First-principles data

Task: estimate the DFT-HSE06 result for CdSiN2 [Pna21].
Answer: theoretical lowest direct bandgap 3.41 eV

Task: estimate the DFT-HSE06 result for Ta$_{2}$Zn$_{4}$O$_{9}$ [P$\bar{3}$c1].
Answer: theoretical lowest direct bandgap 4.87 eV

Task: estimate the DFT-HSE06 result for calcium selenite [Pnma].
Answer: theoretical lowest direct bandgap 5.84 eV

Task: estimate the DFT-HSE06 result for NbCu$_{2}$AgSe$_{4}$ [P$\bar{4}$2m].
Answer: theoretical lowest direct bandgap 2.68 eV

Task: estimate the HSE06+D3 result for SnIn$_{2}$Se [I$\bar{4}$2d].
Answer: theoretical lowest direct bandgap 0.30 eV, density ρ 5.62 g/cm³ and formation energy with respect to competing phases 91 meV per atom

Q: What does DFT-HSE06 give for AgNa$_{5}$I$_{4}$ [I4/mmm]?
A: The theoretical lowest direct bandgap is 2.08 eV.

Experimentally, In0.5Ga0.5P (alloy, F-43m) has a band gap of 1.9 eV (298 K, direct, disordered, lattice-matched to GaAs, spectroscopic ellipsometry) and a band gap of 1.98 eV.
Q: What does DFT-HSE06 give for chalcopyrite In$_{0.5}$Ga$_{0.5}$P?
A: The theoretical lowest direct bandgap is 1.96 eV, the theoretical band-gap energy (incl. SOC) is 1.93 eV, the density ρ is 4.48 g/cm³ and the formation energy with respect to competing phases is 12 meV per atom.

Q: What does DFT-r2SCAN give for VCaF$_{5}$ [C2/c]?
A: The theoretical lowest direct bandgap is 1.19 eV.

Measurements on ZnSiAs2 (I-42d) find a smallest direct gap of 2.13 eV (chalcopyrite, 300 K, A transition, pseudodirect material) and a density of 4.69 g/cm³ (chalcopyrite, pycnometric).
Q: What does DFT-HSE06 give for chalcopyrite ZnSiAs2 [I-42d]?
A: The theoretical lowest direct bandgap is 1.79 eV, the density ρ is 4.66 g/cm³ and the formation energy with respect to competing phases is -92 meV per atom.

As measured, Sb2S3 (Pnma) has a smallest direct gap of 1.72 eV (single crystal, direct, optical absorption) and a density of 4.63 g/cm³ (stibnite, specific gravity of mineral).
Task: estimate the HSE06+D3 result for antimony(III) sulfide [Pnma].
Answer: theoretical lowest direct bandgap 1.68 eV, density ρ 4.91 g/cm³ and formation energy with respect to competing phases -82 meV per atom

Task: estimate the DFT-HSE06 result for CdGaO(BO3) [Ccc2].
Answer: theoretical lowest direct bandgap 4.28 eV

Q: What does r2SCAN+U give for FeCuAg$_{2}$O$_{4}$ [P2/m]?
A: The theoretical lowest direct bandgap is 0.45 eV and the theoretical band-gap energy (incl. SOC) is 0.40 eV.

When Mg2GeO4 (spinel, Fd-3m) is measured, the optical gap is 5.1 eV (film, spectroscopic ellipsometry).
Q: What does DFT-HSE06 give for alpha-magnesium orthogermanate?
A: The theoretical lowest direct bandgap is 5.47 eV.

Task: estimate the r2SCAN+U result for GaV3O8 [Cm].
Answer: theoretical lowest direct bandgap 0.76 eV

Task: estimate the DFT-HSE06 result for ordered Ga$_{0.5}$Al$_{0.5}$Sb [P$\bar{4}$m2].
Answer: theoretical lowest direct bandgap 1.22 eV, theoretical band-gap energy (incl. SOC) 0.83 eV, density ρ 4.85 g/cm³ and formation energy with respect to competing phases 4 meV per atom

Q: What does DFT-HSE06 give for AgCuAl2Te4 [I-4]?
A: The theoretical lowest direct bandgap is 2.07 eV and the theoretical band-gap energy (incl. SOC) is 1.86 eV.

Q: What does DFT-HSE06 give for TbSF [P4/nmm] (remark: 4f levels left out)?
A: The theoretical lowest direct bandgap is 2.17 eV and the theoretical band-gap energy (incl. SOC) is 2.09 eV.

Task: estimate the DFT-HSE06 result for tellurium(VI) oxide [R$\bar{3}$c].
Answer: theoretical lowest direct bandgap 3.11 eV

Q: What does r2SCAN0 give for CaFe2O4-type Dy$_{2}$BaO$_{4}$ (remark: 4f levels left out)?
A: The theoretical lowest direct bandgap is 5.85 eV.

Task: estimate the DFT-r2SCAN result for Bi2Si3O9 [P63/m].
Answer: theoretical lowest direct bandgap 4.30 eV

In experiments on Ca5In2Sb6 (Pbam), the band gap is 0.64 eV (orthorhombic).
Task: estimate the DFT-HSE06 result for Ca5In2Sb6 [Pbam].
Answer: theoretical lowest direct bandgap 0.63 eV and theoretical band-gap energy (incl. SOC) 0.54 eV

Task: estimate the DFT-HSE06 result for CrMgP$_{2}$O$_{7}$ [C2].
Answer: theoretical lowest direct bandgap 4.23 eV, density ρ 3.41 g/cm³ and formation energy with respect to competing phases 15 meV per atom

Task: estimate the DFT-HSE06 result for Y2CuGe4O12 [P-1].
Answer: theoretical lowest direct bandgap 4.60 eV and theoretical band-gap energy (incl. SOC) 4.30 eV

Q: What does HSEsol give for ordered Hg$_{0.75}$Zn$_{0.25}$Te [P$\bar{4}$3m]?
A: The theoretical lowest direct bandgap is 0.45 eV, the theoretical band-gap energy (incl. SOC) is 0.14 eV, the density ρ is 7.55 g/cm³ and the formation energy with respect to competing phases is 7 meV per atom.

Experimentally, SnTe (Fm-3m) has a band gap of 0.18 eV (NaCl type, 300 K) and a band gap of 0.2 eV.
Q: What does DFT-HSE06 give for cubic tin monotelluride?
A: The theoretical lowest direct bandgap is 0.17 eV and the theoretical band-gap energy (incl. SOC) is 0.07 eV.

Q: What does DFT-HSE06 give for PtTeI$_{2}$ [P2$_{1}$/m]?
A: The theoretical lowest direct bandgap is 0.92 eV.

Task: estimate the DFT-HSE06 result for NiAs$_{2}$O$_{4}$ [P4$_{2}$/mbc].
Answer: theoretical lowest direct bandgap 4.20 eV

Q: What does DFT-HSE06 give for Zn$_{2}$Ge$_{3}$O$_{8}$ [P4$_{3}$32]?
A: The theoretical lowest direct bandgap is 4.63 eV and the theoretical band-gap energy (incl. SOC) is 4.58 eV.

Measurements on Ta2Mn4O9 (P-3c1) find a band gap of 3.5 eV (powder, UV-vis diffuse reflectance).
Task: estimate the DFT-HSE06 result for Ta$_{2}$Mn$_{4}$O$_{9}$ [P$\bar{3}$c1].
Answer: theoretical lowest direct bandgap 4.04 eV

Task: estimate the DFT-r2SCAN result for TiTbO$_{3}$F [P2$_{1}$/c] (remark: 4f levels left out).
Answer: theoretical lowest direct bandgap 3.81 eV

Task: estimate the DFT-HSE06 result for Cu2ZnGeTeS3 [Cm].
Answer: theoretical lowest direct bandgap 1.17 eV

Q: What does HSE06+D3 give for InYTe$_{3}$ [Cmc2$_{1}$]?
A: The theoretical lowest direct bandgap is 1.19 eV, the density ρ is 6.01 g/cm³ and the formation energy with respect to competing phases is 103 meV per atom.